First-principles data

We ran HSE on BaGa6 [P4/mmm] and found that its atomic volume is 22.4 Å³/atom.
We ran HSE on MgHgZn2S4 [R3m] and found that its atomic volume is 22.1 Å³/atom.
We ran optB88-vdW on Ba2CuZnAl2 [P-6m2] and found that its atomic volume is 29.3 Å³/atom.
When tetragonal rutile SnO2 is calculated with LDA, the atomic volume is 11.7 Å³/atom. Measurements on it find a volume of 11.92 Å³/atom (diffraction).
We ran r²SCAN on AuPd [P3m1] and found that its atomic volume is 16.3 Å³/atom.
When CdAt2 [R-3m] (P = 0.5 GPa) is calculated with PET-MAD-S 1.6+D3(BJ) (machine-learned potential), the atomic volume is 36.6 Å³/atom.
When CsHgBiBr3Cl3 [P1] is calculated with GGA-PBEsol (remark: doubtful: it relaxed to a cell whose proportions differ from the given one's by over 8%), the atomic volume is 38.3 Å³/atom.
We ran PET-OMAD-S+D3(BJ) (machine-learned potential) on InGa4PAs4 [R3m] (+0.75% (0001) biaxial strain) and found that its atomic volume is 22.8 Å³/atom.
When K3Al2GaSb3H3 [Cm] is calculated with GGA-PBEsol, the atomic volume is 25.3 Å³/atom.
When Ca2SbAu [I4/mmm] is calculated with OFR2, the atomic volume is 25.4 Å³/atom.
When NaLi2VS2Se2 [Cmm2] is calculated with vdW-DF2, the atomic volume is 32.1 Å³/atom.
When Cu2HfSTe2 [C2/m] is calculated with r²SCAN, the atomic volume is 23.2 Å³/atom.
When ordered Mg0.25Zn0.75O [I-42m] (under uniaxial strain of -0.5% in the [100] direction) is calculated with r²SCAN, the atomic volume is 11.8 Å³/atom.
We ran GGA-PBEsol on IrRh3P4S4 [R3] and found that its atomic volume is 14.8 Å³/atom.
When AgSc2In [Pmmm] is calculated with r²SCAN, the atomic volume is 21.2 Å³/atom.
We ran r²SCAN on α-MgH2 [P4_2/mnm] (P = 1.5 GPa) and found that its atomic volume is 9.7 Å³/atom. When MgH2 (P42/mnm) at ambient pressure is measured, the volume is 10.27 Å³/atom (diffraction).
When elpasolite Cs2NaInBr6 is calculated with GGA-PBEsol, the atomic volume is 34.0 Å³/atom.
We ran r²SCAN on LaRhH6 [R-3m] and found that its atomic volume is 9.2 Å³/atom.
When Sr2LaFeO6 [Fm-3m] is calculated with GGA-PBEsol (remark: not the ground state), the atomic volume is 13.9 Å³/atom.
When TaFePtPd [I-4m2] (+1% biaxial strain in the (001) plane) is calculated with GGA-PBEsol, the atomic volume is 14.4 Å³/atom.
We ran LDA on SrMgSe2 [R-3m] (+1% (0001) biaxial strain) and found that its atomic volume is 24.3 Å³/atom.
We ran MACE-MPA-0 (machine-learned potential) on ZnCd4S4Te [I-4] and found that its atomic volume is 26.6 Å³/atom.
We ran vdW-DF-cx on Ir3Ga [P4/mmm] and found that its atomic volume is 14.1 Å³/atom.
When MoN [P6_3/mmc] (under uniaxial strain of +1% in the [0001] direction) is calculated with r²SCAN, the atomic volume is 10.0 Å³/atom. When unstrained MoN (P63mc) is measured, the volume is 10.01 Å³/atom (diffraction).